{"compound": "orthorhombic CH2ClI", "space_group": "No. 33", "method": "r2SCAN+rVV10 shifted to the HSE06 gap", "refractive index at long wavelengths": 1.82, "electronic permittivity": 3.33, "refractive index at 589 nm": 1.87, "birefringence at long wavelengths": 0.187, "birefringence at 589 nm": 0.212, "Abbe number": 27}
{"compound": "tetragonal Zn2PtBaP", "space_group": "No. 107", "method": "DFT (r2SCAN)", "interband ε2 (3 eV)": 14, "interband ε2 (5 eV)": 7.3}
{"compound": "cubic Pd12La4Si", "space_group": "No. 229", "method": "DFT (r2SCAN)", "states at the Fermi level [per eV per atom]": 0.26}
{"compound": "EuNpN3", "space_group": "Imma", "method": "DFT (r2SCAN)", "magnetisation [T]": 1.15, "spin polarisation at Fermi level [%]": 93}
{"compound": "trigonal cesium bismuth bromide", "method": "hybrid DFT (HSE06)", "calculated least direct gap [eV]": 3.15, "calculated band gap with spin-orbit coupling [eV]": 2.24, "calculated least direct gap with spin-orbit coupling [eV]": 2.40, "experimental value": "band gap = 2.59 eV (undoped), optical gap = 2.62 eV (powder, absorption edge)"}
{"compound": "orthorhombic Pr2SiO4Te", "method": "hybrid DFT (HSE06)", "remark": "4f levels left out", "calculated band gap [eV]": 2.88}
{"compound": "hexagonal SnZn2Sr2Si", "space_group": "No. 187", "method": "DFT (r2SCAN)", "field gradient Vzz (Sr) [×10²¹ V/m²]": -0.58, "field gradient's asymmetry (Sr)": 0.00, "quadrupole coupling size (Sr) [MHz]": 4.31, "highest NQR line (Sr) [MHz]": 0.718, "field gradient Vzz (Si) [×10²¹ V/m²]": -1.80, "field gradient's asymmetry (Si)": 0.00}
{"compound": "EuZn2P2", "space_group": "P-3m1", "method": "DFT (r2SCAN)", "colour CIELAB (L*)": 67, "colour CIELAB (a*)": -3, "colour CIELAB (b*)": -4, "colour CIELAB (C*)": 5}